{"formula": "triclinic CaAl2Ga2O7", "sg": "P-1, triclinic", "xc": "r2SCAN+D3(BJ)-ATM", "electron band mass [m_e]": 0.41}
{"formula": "cubic La3YO", "sg": "Pm-3m, cubic", "xc": "DFT-PBEsol", "E_f [eV/atom]": -1.19}
{"formula": "tetragonal Mo4Ru3Al", "sg": "P4/mmm, tetragonal", "xc": "DFT-HSE06", "computed band gap E_g [eV]": 0.00}
{"formula": "monoclinic Mg2SnHg3Se3Te3", "sg": "Cm, monoclinic", "case": "at the lattice parameters of Mg2ZnHg3Se3Te3", "xc": "DFT-HSE06", "computed band gap E_g [eV]": 1.51}
{"formula": "HfZrSn2O8", "sg": "C2", "xc": "DFT-r2SCAN", "electron band mass [m_e]": 0.46}
{"formula": "monoclinic ordered ZnS0.8Se0.2", "sg": "Cm, monoclinic", "xc": "SevenNet-0 (machine-learned potential)", "remark": "without LO-TO splitting", "maximum zone-center phonon frequency (no LO-TO splitting) [cm-1]": 287}
{"formula": "In2Ga3N5", "sg": "Imm2", "xc": "DFT-r2SCAN", "calculated density [g/cm3]": 6.534, "mean nearest-neighbor separation [Å]": 1.983, "a [Å]": 3.306, "b lattice parameter [Å]": 16.77, "c-axis length [Å]": 4.665, "mean bond length between the N site and its 4 nearest neighbours [Å]": 2.037}
{"formula": "cubic BaCd2", "sg": "Fd-3m, cubic", "case": "at the lattice parameters of BaIn2", "xc": "HISS", "computed band gap E_g [eV]": 0.00}
{"formula": "tetragonal Sr2F2ClBr", "sg": "P4mm, tetragonal", "xc": "DFT-PBEsol", "lowest Γ-point phonon frequency excluding acoustic modes (imaginary reported as negative) [cm-1]": 92.19, "average κ_L at 300 K [W m-1 K-1]": 1.974, "basal-plane (⊥ c) lattice thermal conductivity at T = 300 K [W m-1 K-1]": 2.366, "lattice contribution to the c-axis thermal conductivity at 300 K [W m-1 K-1]": 1.191, "average κ_L at 300 K (isotopically pure) [W m-1 K-1]": 1.982, "average electronic part of the relative permittivity": 3.152}
{"formula": "cubic GeTe", "sg": "Fm-3m, cubic", "xc": "DFT-r2SCAN", "V/N [Å³ per atom]": 26.7, "lab value": "volume 26.81 Å³/atom (diffraction)"}
{"formula": "trigonal Al3P2Sb", "sg": "P3m1, trigonal", "case": "-0.8% [11-20] uniaxial strain", "xc": "DFT-HSE06", "computed band gap E_g [eV]": 0.76}
{"formula": "vacancy-ordered double perovskite Rb2SnBr6", "xc": "DFT-PBEsol", "V/N [Å³ per atom]": 33.3}